Calculated properties

crystal	space group	functional	volume [Å³ per atom]	measured
L12 TiPd3	Pm-3m	GGA-PBE	15	volume 13.94 Å³/atom (diffraction)
In2Ga2N3Sb	Amm2	GGA-PBE	19	-